CaB2O4 in I4/m | DFT-PBEsol | V/N: 10 Å³ per atom; vs expt.: CaB2O4 (Pccn): volume = 10.35 Å³/atom (diffraction)
SnMn3N in Cmcm | DFT-r2SCAN (remark: doubtful: it relaxed to a cell whose proportions differ from the given one's by over 8%) | enthalpy of formation: -0.2 eV atom⁻¹
PdSe in P63mc | r²SCAN+rVV10 | enthalpy of formation: -0.1 eV atom⁻¹
CaMn2P2 in I4/mmm, -1% biaxial strain in the (001) plane | DFT-HSE06 | calculated band gap: 0.0 eV
TiZr2HfN4 in Fmmm | r²SCAN+SOC | DOS within ~0.4 eV of EF: 0.355 states/eV per atom
SrMnBi2 in I-4m2, at 1.5 GPa | N12 | V/N: 27 Å³ per atom; vs expt.: SrMnBi2 (I4/mmm) at ambient pressure: volume = 30.32 Å³/atom (diffraction)
Al5InAs3Sb3 in P3m1 | DFT-HSE06 | enthalpy of formation: -0.4 eV atom⁻¹
HgPb4S5 in I4 | rMGGAC | harmonic average of the effective mass of holes over crystal directions: 0.378 m_0
AlGaNi2Sr in I-4m2 | BLYP (remark: doubtful: it includes the strain energy of another functional's geometry) | enthalpy of formation: -0.4 eV atom⁻¹
MoSnSSe3 in Cm, on the lattice of HfSnSSe3 | r²SCAN+rVV10 | DOS within ~0.2 eV of EF: 0.394 states/eV per atom
MoSc6O12 in R-3 | DFT-r2SCAN | enthalpy of formation: -3.5 eV atom⁻¹
Hf4TeS in Amm2 | PET-OMAD-S (machine-learned potential) | enthalpy of formation: -0.7 eV atom⁻¹
RuNb3 in Pm-3n, uniaxial strain ε = -0.5% along [111] | DFT-r2SCAN | cell length a: 5.139 Å | crystal density: 9.293 g/cc | nearest-neighbor distance averaged over all atoms: 2.644 Å | shortest Nb nearest-neighbour distance: 2.570 Å | largest Nb–ligand distance in the first coordination shell: 3.151 Å | average Poisson strain: 0.190 %
HfZr4SiN2 in P-6m2 | SevenNet-0 (machine-learned potential) (remark: without LO-TO splitting) | highest phonon wavenumber at q = 0 (without LO–TO splitting): 422 cm^-1
SnBiTe3 in P21/m | DFT-HSE06 (remark: doubtful: it includes the strain energy of another functional's geometry) | enthalpy of formation: -0.2 eV atom⁻¹
CO2-III, uniaxial strain ε = +1.2% along [100] | r²SCAN-L | calculated band gap: 6.8 eV
Al4S4TeSe in Cm | HSE06+D3 | calculated band gap: 1.7 eV
LaMo2Si2C in P4/mmm | DFT-HSE06 | DOS within ~0.2 eV of EF: 0.295 states/eV per atom
Sn2Si11C in Imm2 | DFT-PBEsol | V/N: 20 Å³ per atom
InSc2Te in P63/mmc | PET-OMat-S (machine-learned potential) | bulk modulus K: 61 GPa
hexagonal Na2CO3, under biaxial strain of -0.5% in the (0001) plane | evGW@r²SCAN | calculated band gap: 7.2 eV
C5H6IN3O2 in P212121, pressurized to 1 GPa | rVV10 (remark: doubtful) | harmonic average of the effective mass of holes over crystal directions: 7.992 m_0
Zn2Sn3Te5 in R-3m | DFT-r2SCAN | crystal density: 6.554 g/cc | nearest-neighbor distance averaged over all atoms: 3.037 Å | cell length a: 4.308 Å | unit-cell parameter c: 53.20 Å | ⟨dNN⟩ (Sn site, 6-fold coordination): 3.137 Å
Ni2Pt5Co2Pd in P2/m | DFT-HSE06 | magnetization M: 0.9 μB/atom
SrLi2Hg2P2 in R-3m | DFT-HSE06 | calculated band gap: 0.0 eV
C10H8Cl2AgI2N2 in P-1 | rVV10 (remark: doubtful: a missing or small moment may come from starting with too little spin, or none) | DOS within ~0.4 eV of EF: 0.114 states/eV per atom
GaIn5N5As in Cm | DFT-r2SCAN | cell length a: 13.47 Å | lattice parameter b: 3.578 Å | unit-cell parameter c: 8.556 Å | crystal density: 6.590 g/cc | nearest-neighbor distance averaged over all atoms: 2.156 Å | conventional unit cell angle β: 105.5 degrees
ZnCuCaGe2 in I-4m2 | HSE12 | bulk modulus K: 74 GPa
TaSrO2 in C2/m, using the CaTaO2 cell parameters | DFT-PBEsol (remark: doubtful: it relaxed to a cell whose proportions differ from the given one's by over 8%) | DOS within ~0.2 eV of EF: 0.383 states/eV per atom | mean Fermi velocity ⟨vF⟩: 6.572 10⁵ m/s
RuMg2H6 in Fm-3m, pressurized to 12 GPa | DFT-PBEsol | calculated minimum direct energy gap: 3.090 eV
Sc3AsS3 in Cm | DFT-PBEsol | optical extinction coefficient at a wavelength of 193 nm: 1.262
In2AgNi2 in P3m1 | MACE-MPA-0 (machine-learned potential) | V/N: 18 Å³ per atom